WC predicts that LiFeF4 (Cmmm) has a maximum site-projected spin moment of 3.954 μ_B.
r2SCAN+rVV10 predicts that FeCaOS (P21, no. 4) (biaxial ε∥ = +2.4%, (100) plane) has a maximum site-projected spin moment of 3.236 μ_B.
HSE06+D3(BJ) gives HfV2S6 (P-31m) a maximum site-projected spin moment of 1.045 μ_B.
WC predicts that erbium indium oxide (Er3InO) (Pm-3m, no. 221) has a maximum site-projected spin moment of 2.392 μ_B.
HSE gives Mn2CoAl (F-43m) (-0.5% uniaxial strain along [001]) a maximum site-projected spin moment of 3.751 μ_B, a strain energy Es of 0.119 meV/atom and a uniaxial tensile stress (negative in compression) of -0.570 GPa.
HSE predicts that MgCd2CoO4 (R3m) (remark: not the ground state) has a maximum site-projected spin moment of 2.585 μ_B.
HSE predicts that potassium lanthanum iron oxide (KLa2FeO6) (R-3, no. 148) has a maximum site-projected spin moment of 2.844 μ_B.
AM05 predicts that manganese tin sulfide (Mn2SnS4) (Cmmm, no. 65) has a maximum site-projected spin moment of 4.159 μ_B.
GGA-PBEsol gives TaCrSrBaO6 (F-43m, no. 216) (under 6 GPa pressure) (remark: not the ground state) a maximum site-projected spin moment of 2.353 μ_B.
GGA-PBEsol gives CoBaSO (P21/m, no. 11) a maximum site-projected spin moment of 1.728 μ_B. As measured, CoBaSO (orthorhombic, BaZnSO type, Cmcm) has an ordered moment of 2.75 μB (for Co, neutron powder diffraction).
mTASK gives Gd2Si2O7 (C2/m) (-0.75% biaxial strain in the (100) plane) a maximum site-projected spin moment of 6.772 μ_B.
AM05 gives vanadium molybdenum fluoride (VMoF6) (R-3, no. 148) a maximum site-projected spin moment of 2.476 μ_B.
r²SCAN predicts that strontium ruthenium indium oxide (Sr2RuInO6) (Fm-3m, no. 225) (keeping the Sr2RuAlO6 lattice) has a maximum site-projected spin moment of 1.694 μ_B.
r2SCAN-L predicts that chromium selenide (CrSe2) (Cmcm, no. 63) has a maximum site-projected spin moment of 1.917 μ_B.
r²SCAN gives cesium molybdenum fluoride (Cs2MoF5) (P4/mmm, no. 123) (biaxial ε∥ = -1.5%, (001) plane) (remark: not the ground state) a maximum site-projected spin moment of 1.939 μ_B, a strain energy Es of 1.222 meV/atom and a mean in-plane stress σ∥ (positive = tensile) of -0.581 GPa.
WC gives cesium lithium manganese telluride (CsLiMnTe2) (I-4m2, no. 119) (remark: not the ground state) a maximum site-projected spin moment of 4.342 μ_B.